DFT results

| Formula | Symmetry | Case | experimental value | Theory | Result |
|---|---|---|---|---|---|
| tetragonal CoSr2O2Cl2 | I4/mmm | - | - | PBEsol+DMFT | theoretical energy band gap 3.35 eV |
| B1 beryllia | - | - | BeO (P63mc): volume = 6.90 Å³/atom (diffraction) | DFT-LDA | cell volume per atom 5.7 Å3/atom |
| trigonal FeAcLiH6 | P3m1 | -1% axial strain in the [0001] direction | - | hybrid DFT (HSE06) | avg. transverse strain εT 0.235 % |
| rhombohedral GaZnPd2Y4 | R-3m | - | - | HSEsol | cell volume per atom 21.6 Å3/atom |
| trigonal MoTaSSe3 | P-3m1 | at p = 8 GPa | - | HSE06+D3(BJ) | theoretical energy band gap 0.00 eV |
| orthorhombic WNbTaHfSi2 | Ama2 | - | - | PET-MAD-S 1.6 (machine-learned potential) | heat of formation -0.53 eV/atom |
| tetragonal Ti2FeSi2 | P4/mbm | - | - | PBEsol+DMFT | maximum PM-phase persistent d-shell moment 0.712 μB; highest instantaneous on-site magnetic moment of the d electrons 1.808 μB; quasiparticle mass enhancement factor m*/mb 1.886 |
| tetragonal Ni2PtSi6 | I4/mmm | - | - | WC | mean density of states in a window of roughly ±0.2 eV centred on EF 0.299 states/eV per atom |